First-principles data

| crystal | space group | functional | cell volume per atom [Å^3/atom] | experimental value |
|---|---|---|---|---|
| CaGe2P2 | R-3m | r2SCAN+rVV10 | 20.4 | - |
| rock-salt MnSe | - | HSE06+D3 | 19.2 | volume = 20.66 Å³/atom (diffraction) |
| Al2Ga3P3S3 | Pmm2 | r²SCAN | 21.2 | - |
| Hg3Th | P63/mmc | r²SCAN | 24.9 | volume = 23.94 Å³/atom (diffraction) |
| RbB2F7 | C2 | r²SCAN | 15.9 | - |
| MgLa2GeO6 | Fm-3m | r²SCAN | 11.6 | - |
| Hf2N2Se | P63/mmc | HSE | 14.9 | - |
| ZrRb2Br6 | Fm-3m | r2SCAN+rVV10 | 33.1 | - |
| Co2TaP3 | P-6m2 | r²SCAN | 13.1 | - |
| SrLaPd2H4 | P4/mmm | r²SCAN | 13.8 | - |
| CaSrBaO3 | P3m1 | r2SCAN+rVV10 | 17.1 | - |
| KBrO3 | R3m | r2SCAN+rVV10 | 16.2 | volume = 16.95 Å³/atom (diffraction) |
| Ag2CsPS4 | C2 | GGA-PBEsol | 26.4 | - |
| K2S2 | Immm | r2SCAN+rVV10 | 31.9 | - |
| TaTl3O4 | P63/m | r2SCAN+rVV10 | 23.3 | - |
| Al2MgCl6 | R-3 | r²SCAN | 26.8 | - |
| In4Li3Ge4 | P-43m | r²SCAN | 22.4 | - |
| Ni2ThB6 | Immm | r²SCAN | 9.3 | - |
| NbS3 | Pnma | r2SCAN+rVV10 | 20.2 | - |
| Co2LiAs2 | I4/mmm | r²SCAN | 14.8 | - |
| Na4O3 | C2/m | r2SCAN+rVV10 | 13.4 | - |
| AlZnMg | Amm2 | r²SCAN | 17.2 | - |
| ZrSr2GeO6 | I4/m | r²SCAN | 12.4 | - |
| CdPtSr | P-62m | r²SCAN | 24.2 | CdPtSr (Pnma): volume = 24.41 Å³/atom (298 K, diffraction) |